Simulation summary

Al2MgBa in C2/m | r2SCAN | average volume per atom: 30 Å³ per atom
SnMgRb2Te4 in I-42m | r2SCAN | average volume per atom: 37 Å³ per atom
ordered In0.375Ga0.125Al0.5Sb in Pm | PBEsol | average volume per atom: 31 Å³ per atom
CoZrGe in P4/nmm | r2SCAN | average volume per atom: 16 Å³ per atom
ZrGe2N4 in I-42d | PET-MAD-S 1.6 (machine-learned potential) | average volume per atom: 12 Å³ per atom
Mn2TaSi in Fm-3m | PBEsol | average volume per atom: 12 Å³ per atom
Ga2Mg2S2Se3 in P-3m1 | r²SCAN+D3(BJ) | average volume per atom: 22 Å³ per atom
ordered W2.5Mo0.5Ni in P-4m2 | EAM (force field) | average volume per atom: 15 Å³ per atom
MgTi5Ni6 in Immm | PBEsol | average volume per atom: 13 Å³ per atom
Al5Ni4Co in C2/m | MEAM (force field) (remark: doubtful: it relaxed to a cell whose proportions differ from the given one's by over 8%) | average volume per atom: 12 Å³ per atom
cubic RbPbBr3 in Pm-3m | r2SCAN | average volume per atom: 41 Å³ per atom
Pt8Ta in I4/mmm | PBEsol | average volume per atom: 15 Å³ per atom
W8Ti in I4/mmm | PBEsol | average volume per atom: 16 Å³ per atom
ordered CaFeO2Br0.5Cl0.5 in Cm | r2SCAN | average volume per atom: 17 Å³ per atom
MgAu2SiS3Se in Cm | r2SCAN | average volume per atom: 22 Å³ per atom
titanium orthosilicate in P21/c | r2SCAN | average volume per atom: 9 Å³ per atom
Ta3V3Nb in R-3 | PBEsol | average volume per atom: 16 Å³ per atom
B20 FeGe in P213 | PBEsol | average volume per atom: 12 Å³ per atom [experiment: volume = 12.89 Å³/atom (diffraction)]
ordered Sn0.5Ge0.5S0.25Te0.75 in Pm | rev-vdW-DF2 | average volume per atom: 28 Å³ per atom
NiCo5Ir in Cm | SevenNet-l3i5 (machine-learned potential) | average volume per atom: 12 Å³ per atom
SrLa2Cu4Ag2 in Amm2 | PET-OMAD-S (machine-learned potential) (remark: doubtful: it relaxed to a cell whose proportions differ from the given one's by over 8%) | average volume per atom: 21 Å³ per atom
Cd3SSe2 in Cc | Stillinger-Weber (force field) | average volume per atom: 27 Å³ per atom
Sn2V in P6222 | r2SCAN (remark: doubtful) | average volume per atom: 20 Å³ per atom [experiment: Sn2V (Fddd): volume = 20.24 Å³/atom (diffraction)]
Ag3Mg4Ge in R-3m | SevenNet-l3i5 (machine-learned potential) | average volume per atom: 19 Å³ per atom
PtPdLa2PAsO2 in Pmm2 | PBEsol | average volume per atom: 18 Å³ per atom
GaNiRuMn in F-43m | LDA | average volume per atom: 12 Å³ per atom
WTa3 in R-3m | PBEsol | average volume per atom: 17 Å³ per atom
Pt3B2 in R-3c | MS-B86bl | average volume per atom: 12 Å³ per atom
gallium(III) antimonide in P42/mnm | PBEsol | average volume per atom: 30 Å³ per atom
Hg2Au3AgO8 in P-1 | MACE-MPA-0 (machine-learned potential) | average volume per atom: 14 Å³ per atom
La2ZnIn in P4/mmm | r²SCAN+SOC | average volume per atom: 29 Å³ per atom
RuCu3Ag4Co4 in Cm | MACE-MPA-0 (machine-learned potential) | average volume per atom: 14 Å³ per atom